First-principles data

HfTaCN (space group P4/mmm) by r2SCAN -> volume per atom 11.4 Å³ per atom
NaFeS2 (space group C2/c) by r2SCAN -> volume per atom 21.7 Å³ per atom [experiment: NaFeS2 (I222): volume 22.84 Å³/atom (diffraction)]
Na12Sr2Ca(CN2)9 (space group P-3m1) by r2SCAN -> volume per atom 13.5 Å³ per atom
Ag3In2V3O12 (space group Ia-3d) by r2SCAN+U -> volume per atom 13.0 Å³ per atom
MgAl2SiO6 (space group R3) by HSE06 -> volume per atom 8.5 Å³ per atom
Ti2VMoC4 (space group R-3m) by r2SCAN -> volume per atom 9.8 Å³ per atom
CaHfV2O8 (space group I-4) by r2SCAN -> volume per atom 11.1 Å³ per atom
Cs4Hg3ZnIn2Al2Te12 (space group C2/c) by r2SCAN -> volume per atom 39.6 Å³ per atom